{"formula": "Rh₂Pd₃Au₄Hg₂Cd₈", "sg": "Cmmm, No. 65", "xc": "r2SCAN meta-GGA", "D_calc [g/cm³]": 12.66, "decomposition energy ΔEd (compound minus competing phases) [meV atom⁻¹]": 47, "cohesive energy [eV atom⁻¹]": 2.67, "DOS at EF [per eV per atom]": 0.31}
{"formula": "Zr₄C₃O₂", "sg": "R3̄m, No. 166", "case": "(0001) facet", "xc": "r2SCAN meta-GGA", "surface energy [J/m²]": 0.37}
{"formula": "Al₂Ge₅O₁₃", "sg": "C2/c, No. 15", "case": "gap: G0W0", "xc": "the Bethe-Salpeter equation (on r²SCAN's bands, from G0W0's gap)", "calculated optical gap (first bright exciton, based on the G₀W₀ band gap) [eV]": 5.43}
{"formula": "MnCoNiGa", "sg": "I4̄m2, No. 119", "xc": "r2SCAN meta-GGA", "D_calc [g/cm³]": 8.30, "decomposition energy ΔEd (compound minus competing phases) [meV atom⁻¹]": 156, "cohesive energy [eV atom⁻¹]": 4.08, "DOS at EF [per eV per atom]": 0.41}
{"formula": "ZnSO₄", "sg": "P2₁2₁2₁, No. 19", "observed": "ZnSO4 (zinkosite, Pnma): density = 3.883 g/cm³ (298 K)", "xc": "HSE06 hybrid DFT", "calculated min. direct gap [eV]": 6.27, "D_calc [g/cm³]": 3.68, "decomposition energy ΔEd (compound minus competing phases) [meV atom⁻¹]": 21}
{"formula": "α-Mg₂P₂O₇", "xc": "r2SCAN meta-GGA", "shear modulus of elasticity [GPa]": 68, "Young's modulus (Y) [GPa]": 171}
{"formula": "Te2O5", "sg": "P21", "observed": "density = 5.69 g/cm³", "xc": "r2SCAN meta-GGA", "D_calc [g/cm³]": 5.58, "decomposition energy ΔEd (compound minus competing phases) [meV atom⁻¹]": -7, "cohesive energy [eV atom⁻¹]": 3.68}
{"formula": "Mg15BeSi16As32", "sg": "P-4", "xc": "r²SCANh", "calculated band-gap energy [eV]": 1.95}
{"formula": "B2AsP", "sg": "P3m1", "xc": "r²SCAN+rVV10", "cell volume per atom [Å3/atom]": 12.6}
{"formula": "Li₂CuSbS₄", "sg": "I4̄2m, No. 121", "xc": "r²SCAN+rVV10, with faces that a learned potential relaxed and DFT didn't", "nanoparticle formation energy ΔEf at a size of 5 nm, using slab models relaxed only with a machine-learned interatomic potential [eV atom⁻¹]": -0.669}
{"formula": "Ba₂AgO₃", "sg": "C2/m, No. 12", "xc": "r²SCAN+rVV10", "D_calc [g/cm³]": 6.64, "cohesive energy [eV atom⁻¹]": 4.76, "DOS at EF [per eV per atom]": 0.162}
{"formula": "Hf₂₃Ti₈MoO₆₄", "sg": "Cm, No. 8", "xc": "r2SCAN meta-GGA", "calculated band-gap energy [eV]": 1.52}
{"formula": "Bi16Ge2Si10O47(O2)", "sg": "P1", "xc": "HSEsol", "calculated band-gap energy [eV]": 4.99}
{"formula": "w-BN", "observed": "formation enthalpy = -263.2 kJ/mol (powder, 298.15 K, fluorine bomb calorimetry)", "xc": "r2SCAN meta-GGA", "formation energy [eV atom⁻¹]": -1.30}
{"formula": "LiZnSnSbO₆", "sg": "Pnn2, No. 34", "case": "atoms: as cut", "xc": "G₀W₀@r²SCAN", "calculated electronic energy gap Eg in the G0W0 approximation [eV]": 4.43}
{"formula": "Rb₂Sn₂O₃", "sg": "R3̄m, No. 166", "case": "(0001) facet", "xc": "r2SCAN meta-GGA", "ionization energy [eV]": 2.71}
{"formula": "La2O3", "sg": "P-4m2", "observed": "La2O3 (C-form, Ia-3): optical gap = 5.6 eV (film, onset of strong absorption, UV absorption edge)", "xc": "r2SCAN meta-GGA", "calculated min. direct gap [eV]": 2.53}
{"formula": "CdZn₂F₆", "sg": "Pbcn, No. 60", "case": "(010) facet", "xc": "r2SCAN meta-GGA", "surface energy [J/m²]": 0.62}
{"formula": "CsRh₄Ge₂As", "sg": "P4/nmm, No. 129", "xc": "DFT (PBEsol)", "formation energy [eV atom⁻¹]": -0.46}
{"formula": "Nb₃B₄", "sg": "Immm, No. 71", "observed": "band gap = 0 eV (metallic, no gap)", "xc": "r2SCAN meta-GGA", "calculated band-gap energy [eV]": 0.00}
{"formula": "Sc₂VO₅", "sg": "Cmc2₁, No. 36", "observed": "Sc2VO5 (I-4): volume = 11.08 Å³/atom (296 K, diffraction)", "xc": "r²SCAN+rVV10", "cell volume per atom [Å3/atom]": 12.2}
{"formula": "WAlCN", "sg": "P63mc", "case": "(10-10) surface", "xc": "r2SCAN meta-GGA", "surface energy [J/m²]": 2.86}
{"formula": "FeNiIn", "sg": "F4̄3m, No. 216", "xc": "r2SCAN meta-GGA", "calculated band-gap energy [eV]": 0.00}
{"formula": "Pd₂Ir₃Te₉", "sg": "Cmcm, No. 63", "xc": "r2SCAN meta-GGA", "cell volume per atom [Å3/atom]": 24.7}
{"formula": "MnCo₁₀B₃", "sg": "Fm3̄m, No. 225", "xc": "r2SCAN meta-GGA", "magnetic moment per atom [μB/atom]": 1.24}
{"formula": "Co3IrSi2P2", "sg": "P21", "xc": "r2SCAN meta-GGA", "cell volume per atom [Å3/atom]": 12.1}
{"formula": "CaBi2O6", "sg": "Pnma", "xc": "r2SCAN meta-GGA", "calculated band-gap energy [eV]": 0.89}
{"formula": "HgZn₁₇PdTe₁₈", "sg": "Pmn2₁, No. 31", "case": "(010) facet", "xc": "r2SCAN meta-GGA", "surface energy [J/m²]": 0.24}
{"formula": "Rb₅AgP₂", "sg": "P6₃/mmc, No. 194", "case": "start: r²SCAN", "xc": "G₀W₀@r²SCAN", "smallest direct quasiparticle gap from G0W0 on top of r2SCAN [eV]": 1.21, "energy of the minimum direct gap above Eg in r²SCAN-based G₀W₀ [eV]": 0.17}
{"formula": "YPd₄HgCd", "sg": "Cmmm, No. 65", "case": "(010) facet", "xc": "r2SCAN meta-GGA", "work function [eV]": 4.21}
{"formula": "Fe₂Co₃Al", "sg": "P3̄m1, No. 164", "xc": "r2SCAN meta-GGA", "largest atom-resolved magnetic moment [Bohr magnetons]": 3.00, "magnetisation μ0M [T]": 1.70, "Fermi-level spin polarization magnitude [%]": 100, "ferromagnetic stabilization energy relative to the lowest competing magnetic order [meV per magnetic atom]": 141}
{"formula": "V₂O(BO₃)", "sg": "Pnma, No. 62", "xc": "r2SCAN meta-GGA", "cell volume per atom [Å3/atom]": 9.7}